{"formula": "Cd2ZnHgTe4", "sg": "Pmm2", "xc": "HSE06", "calculated electronic band gap [eV]": 1.13}
{"formula": "rhombohedral Ca4CdPb2", "sg": "#166", "xc": "N12", "min. optical phonon freq. at Γ (imag. as negative) [cm^-1]": 48.12}
{"formula": "monoclinic CdHfNbC", "sg": "#10", "xc": "optB88-vdW", "volume per atom [Å^3/atom]": 16.8}
{"formula": "hexagonal CaGaSn", "sg": "#194", "case": "at 3 gigapascals", "xc": "PBEsol", "volume per atom [Å^3/atom]": 23.4}
{"formula": "orthorhombic TiPt3Au2", "sg": "#65", "xc": "PET-OMAD-S (machine-learned potential)", "volume per atom [Å^3/atom]": 15.5}
{"formula": "Cr2B", "sg": "I4/mcm", "case": "+2% uniaxial strain along [001], other dimensions held", "xc": "HSE06", "calculated electronic band gap [eV]": 0.00, "experimental value": "unstrained Cr2B (tetragonal, I4/mcm): band gap 0 eV (metallic, no gap)"}
{"formula": "orthorhombic lanthanum vanadite", "sg": "#74", "xc": "PBEsol", "volume per atom [Å^3/atom]": 11.5, "experimental value": "LaVO3 (Pnma): volume 12.11 Å³/atom (diffraction)"}
{"formula": "orthorhombic NaCuSe", "sg": "#67", "case": "biaxially strained by -1% in the (001) plane", "xc": "PBEsol", "volume per atom [Å^3/atom]": 24.3, "experimental value": "unstrained NaCuSe (P4/nmm): volume 19.11 Å³/atom (diffraction)"}
{"formula": "In2TeSe", "sg": "Fmmm", "case": "-2.25% biaxial strain in the (010) plane, other dimensions held", "xc": "r2SCAN", "mean distance to the closest neighbouring atom [angstrom]": 2.872, "shortest Se–X distance (X in the first shell) [angstrom]": 2.619, "distance from selenium to the furthest atom in its first coordination sphere [angstrom]": 2.619}
{"formula": "orthorhombic ZrMnNi2", "sg": "#47", "xc": "PBEsol", "remark": "not the ground state", "magnetic moment per atom [μB/atom]": 0.00}
{"formula": "Mg3P2", "sg": "C2/m", "case": "-2.4% biaxial strain in the (001) plane, other dimensions held", "xc": "HSE06", "calculated lowest direct bandgap [eV]": 2.678, "E_strain [meV per atom]": 11.69, "average of the two in-plane principal stresses (tension taken as positive) [GPa]": -4.126, "experimental value": "unstrained Mg3P2 (Ia-3): band gap 1.6 eV (approximate value)"}
{"formula": "In3Al2N2As3", "sg": "R3m", "xc": "r2SCAN", "DOS within ~0.2 eV of E_F [states/eV per atom]": 0.070}
{"formula": "CdSnBi2", "sg": "Pmmn", "case": "on the lattice of HgSnBi2", "xc": "optB88-vdW", "DOS within ~0.2 eV of E_F [states/eV per atom]": 0.481}
{"formula": "PtNO2F6", "sg": "Cmmm", "case": "at 4 GPa", "xc": "rev-vdW-DF2", "magnetic moment per atom [μB/atom]": 0.10}
{"formula": "trigonal Pb2CdBr6", "sg": "#162", "xc": "LDA", "electron band mass [mₑ]": 0.43}
{"formula": "tetragonal Co2Ni3Al3", "sg": "#123", "xc": "r2SCAN", "DOS within ~0.2 eV of E_F [states/eV per atom]": 0.873}